Simulation summary

Co5Cu2Ni (space group P4/mmm, #123) | PET-OMat-S (machine-learned potential) | heat of formation 0.09 eV atom⁻¹
N6Nb5Ta (space group Cm, #8) | LDA | heat of formation -1.55 eV atom⁻¹
Al2LaO6Y (space group I-42m, #121) | WC (remark: doubtful: it includes the strain energy of another functional's geometry) | heat of formation -3.37 eV atom⁻¹
As2Ga2In3N3 (space group Imm2, #44) | PBE | heat of formation 0.02 eV atom⁻¹
FeLi3N2 (space group Ibam, #72) | PET-OMat-S (machine-learned potential) | heat of formation -0.45 eV atom⁻¹
AlB2Sb3 (space group P-6m2, #187) | MACE-MPA-0 (machine-learned potential) (remark: doubtful: it includes the strain energy of another functional's geometry) | heat of formation 0.48 eV atom⁻¹
Pb3S2Se3Sn2 (space group R-3m, #166) | PET-MAD-S 1.6 (machine-learned potential) | heat of formation -0.58 eV atom⁻¹
YGaAl2N4 (space group Pmm2) | PBEsol | heat of formation -1.01 eV atom⁻¹
SiZrSnS6 (space group P3m1) | PBEsol (remark: doubtful: it includes the strain energy of another functional's geometry) | heat of formation -0.50 eV atom⁻¹
Cs2INRb2 (space group Pm, #6) | PBEsol | heat of formation -0.21 eV atom⁻¹
FePt6Si (space group P4/mmm, #123) | MACE-MPA-0 (machine-learned potential) | heat of formation -0.27 eV atom⁻¹
N8Sc3V3 (space group P-6, #174) | PBE | heat of formation -1.05 eV atom⁻¹
Cd6S5Se (space group P-3m1, #164) | r2SCAN (remark: doubtful: it includes the strain energy of another functional's geometry) | heat of formation -0.72 eV atom⁻¹
Ag2AlGaO4 (space group P-3m1, #164) | PBEsol | heat of formation -1.69 eV atom⁻¹
rocksalt HK | r2SCAN | heat of formation -0.29 eV atom⁻¹; vs experimental value: formation enthalpy -57.7 kJ/mol (powder, tabulated standard enthalpy of formation)
AlTi (space group Pmmm, #47), Pmmm order | PBE | heat of formation -0.20 eV atom⁻¹; vs experimental value: AlTi (P4/mmm): formation enthalpy -17.4 kcal/mol (298 K)
W3VSe2Te6 (space group Pm) | PET-MAD-S 1.6 (machine-learned potential) (remark: doubtful: it includes the strain energy of another functional's geometry) | heat of formation -0.27 eV atom⁻¹
Ge2HfO8Sn (space group Cmm2, #35) | SevenNet-l3i5 (machine-learned potential) | heat of formation -2.04 eV atom⁻¹
Mo2SbTe3 (space group P3m1, #156) | PBE+D3(BJ) | heat of formation 0.16 eV atom⁻¹
Br4K2Pd (space group P4/mmm, #123) | PBE | heat of formation -1.27 eV atom⁻¹; vs experimental value: formation enthalpy -938.1 kJ/mol (298.15 K, National Bureau of Standards selected thermochemical value)
AgCu3Pt (space group R3m, #160) | PET-OMAD-S (machine-learned potential) | heat of formation 0.00 eV atom⁻¹
Pb2HfTiO6 (space group P4mm) | PBE | heat of formation -2.46 eV atom⁻¹
ordered Ga0.5Al0.5Sb (space group Pmc2_1, #26) | PET-OMAD-S (machine-learned potential) | heat of formation -0.11 eV atom⁻¹
O15Rb2V5Y (space group Cmmm, #65) | PBE+U | heat of formation -2.45 eV atom⁻¹